First-principles data

Compound & Symmetry & Case & Theory & Remark & Result & expt. \\
\hline
TlInSeTe & Ima2 & +1% biaxial strain in the (010) plane & GGA-PBE & - & electron effective mass 0.45 m_e & - \\
Sn$_2$Ge$_3$Si$_7$ & Cm & uniaxial strain ε = +3% along [001] & LAK & - & mean density of states in a window of roughly ±0.4 eV centred on E$_F$ 0.158 states/eV per atom & - \\
Ca$_2$H$_2$ClBr & P4mm & - & PBE+D2 & - & mean high-frequency relative permittivity 4.012 & - \\
TiWO$_4$ & P2$_1$/c & uniaxial strain ε = -1% along [100] & PET-OMat-S (machine-learned potential) & - & cell volume per atom 11.5 A^3/atom & - \\
ScInZn$_3$O$_6$ & R3m & uniaxial strain ε = +3% along [11$\bar{2}$0] & GGA-PBEsol & doubtful: two programs disagree under PBEsol & direction-averaged hole mass m$_h$ (harmonic mean) 1.099 m_e & - \\
Fe$_2$Th & Fd$\bar{3}$m & - & r²SCAN & - & computed bandgap 0.00 eV & - \\
Al2PAs & P3m1 & +1.5% uniaxial strain along [11-20] & GW (G0W0 from PBE) & - & computed minimum direct band gap 2.886 eV & - \\
InAlO3 & R32 & +0.75% uniaxial strain along [0001] & HSE06@PBE & - & computed minimum direct band gap 4.497 eV & - \\
calcite-type cobalt(II) carbonate & - & - & MACE-MPA-0 (machine-learned potential) & - & lowest optical-branch frequency at the BZ center (negative for an imaginary mode) 132.4 cm⁻¹ & - \\
cubic potassium tantalum oxide & - & - & HSE & - & computed minimum direct band gap 4.085 eV & smallest direct gap = 4.35 eV (single crystal, spectroscopic ellipsometry) \\
InGa3Te4 & P3m1 & - & SevenNet-l3i5+D3(BJ) (machine-learned potential) & - & cell volume per atom 31.0 A^3/atom & - \\
B1 gallium(III) nitride & - & - & LDA & doubtful: it includes the strain energy of another functional's geometry & ΔE relative to the WZ phase 441.8 meV atom⁻¹ & - \\
ordered Rb$_{0.5}$K$_{0.5}$H$_2$N & Pm & uniaxial strain ε = -1.5% along [100] & PBE+D3(BJ) & - & electron effective mass 0.41 m_e & - \\
LiAuO & Cmme & - & revPBE & - & enthalpy of formation -0.86 eV per atom & - \\
Pt$_3$NiSi$_4$ & Pm & - & SevenNet-0 (machine-learned potential) & without LO-TO splitting & ω$_{max}$(Γ) 359 cm⁻¹ & - \\
Sn$_2$GeSi$_4$ & R3m & +1% (0001) biaxial strain & GFN1-xTB (tight binding) & - & strain energy 1.866 meV atom⁻¹; average in-plane stress (tensile positive) 1.188 GPa & - \\
W6ZnSiSe6 & P-6 & - & LDA & - & mean density of states in a window of roughly ±0.4 eV centred on E$_F$ 0.324 states/eV per atom & - \\
ordered Zr$_{0.25}$Hf$_{0.75}$O$_2$ & C222 & - & GGA-PBE & - & crystal density 7.326 g/cm^3; nearest-neighbor distance averaged over all atoms 2.068 Å; cell parameter a 5.674 Å; unit-cell parameter b 10.63 Å; lattice parameter c 5.674 Å; avg. NN distance at the Hf site (6 neighbors) 2.091 Å & - \\
AuScSi & P$\bar{6}$m2 & - & LDA & - & cell volume per atom 16.9 A^3/atom & volume = 17.42 Å³/atom (diffraction) \\
Ga2Al2P3As & Amm2 & +5.4% shear strain between [001] and [010] & PBEsol+D3(BJ) & doubtful: the result may have an error that comes from the set-up or the analysis & electron effective mass 0.31 m_e & - \\
NbWSi$_2$ & Immm & constrained to the TiNbSi$_2$ lattice & PET-OMat-S (machine-learned potential) & - & arithmetic mean of the Voigt and Reuss shear moduli 55.62 GPa; E$_{Hill}$ 151.0 GPa; Poisson's ratio from the Hill-averaged bulk and shear moduli 0.357; isotropic aggregate V$_P$ 5.279 km s⁻¹; transverse acoustic velocity v$_T$ in polycrystalline form 2.487 km s⁻¹; elastic-constant Debye temperature T$_D$ 335.2 K & - \\
ZnCuTi$_2$Si$_4$ & P$\bar{4}$m2 & +1.2% (110) biaxial strain & GGA-PBEsol & - & cell volume per atom 13.8 A^3/atom & - \\
nickel dibromide (NiBr$_2$) & R$\bar{3}$m & - & rev-vdW-DF2 & - & cell volume per atom 23.3 A^3/atom & volume = 24.21 Å³/atom (diffraction) \\
ordered ZnS$_{0.5}$Se$_{0.5}$ & P3m1 & uniaxially strained by +1.5% along [11$\bar{2}$0], zero transverse strain & GGA-PBE & - & strain energy 1.420 meV atom⁻¹; uniaxial stress σ (positive in tension) 1.516 GPa & - \\